We ran DFT-LDA on a (11-20) slab of Al2CTe (#160) (7.2 Å slab) and found that its ionization potential is 4.70 eV.
When a (010) slab of CoNiGe2 (#26) (17.6 Å slab) is calculated with DFT (PBEsol), the density of states within about 0.2 eV of the Fermi level is 0.369 states/eV per atom.
We ran HSE06@PBE on BaGa2As2 (P21/c) and found that its calculated smallest direct gap is 1.881 eV.
When a neutral Nb vacancy in NbMoS4 (R3m) (24-atom cell) is calculated with GFN1-xTB (tight binding), the density of states within about 0.4 eV of the Fermi level is 0.489 states/eV per atom.
When a (11-20) slab of Al2PAs (#160) (3.9 Å slab) is calculated with DFT-LDA, the calculated band gap is 2.00 eV.
We ran DFT (PBE) on HfTiGe2Si2 (#22) and found that its lattice constant a is 5.059 Å, its lattice constant b is 8.662 Å, its lattice constant c is 8.883 Å, its density is 7.300 g/cm³, its mean distance to the nearest neighbour is 2.644 Å and its shortest distance between two atoms is 2.633 Å.
When Na3As-type sodium phosphide is calculated with PBE+D3(BJ) (remark: doubtful: it includes the strain energy of another functional's geometry), the formation energy is -0.38 eV/atom. Measurements on it find a formation enthalpy of -32 kcal/mol (Na3As type).
When a two-dimensional (2D) nanosheet of SrBiS2F is calculated with WC, the calculated widest gap near the Fermi level is 0.738 eV and the calculated gap between filled and empty levels is 0.738 eV.
We ran HSE06 hybrid DFT on Al2PSb (Pmm2) and found that its calculated band gap is 0.86 eV.
We ran MACE-MPA-0 (machine-learned potential) on FeSc2S4 (Fd-3m) and found that its volume is 20.8 Å³/atom. Measurements on it find a volume of 20.82 Å³/atom (diffraction).
We ran GFN1-xTB (tight binding) on the Te(I) defect (site 1 of 6) in AgCu5I6 (#6) (Te doping level: 16.7%) and found that its calculated widest gap near the Fermi level is 2.508 eV and its calculated gap between filled and empty levels is 0.000 eV.
We ran DFT (PBE) on the Sn(In) defect (4-fold site) in Ca2In2O5 (#46) (site fraction 1/8) and found that its substitution energy is 0.67 eV.